Calculated properties

Compound  Symmetry  Case  Theory  Result  lab value
C6N6O3  P21  at 4 GPa  r2SCAN+D4  atomic volume 10.7 Å^3/atom  -
Zr₄InGaC₂  R3̄m  -  PBEsol  wavenumber of the lowest-lying optical phonon at the Brillouin zone centre (negative if imaginary) 60.34 cm-1  -
Si₂HCl₅  P2₁/c  -  SevenNet-0+D3(BJ) (machine-learned potential)  atomic volume 26.5 Å^3/atom  -
InAlS₃  R3c  biaxially strained by -1% in the (0001) plane  PBEsol  strain perpendicular to the (0001) plane 0.761 %  -
C₆H₉BrN₂S₂  C2/c  -  r2SCAN+D3(BJ)  ΔEf -0.10 eV per atom  -
Hf8CoPd3  P4/mmm  -  PBEsol  average DOS within approximately ±0.4 eV of the Fermi level 0.772 states/eV per atom; degree of spin polarisation around EF -3.48 %  -
NaCuHgSiS₄  I4̄  -  mBEEF  calculated band gap 0.91 eV  -
In  P6₃/mmc  -  PBEsol  atomic volume 25.6 Å^3/atom  In (I4/mmm): volume = 26.02 Å³/atom (diffraction)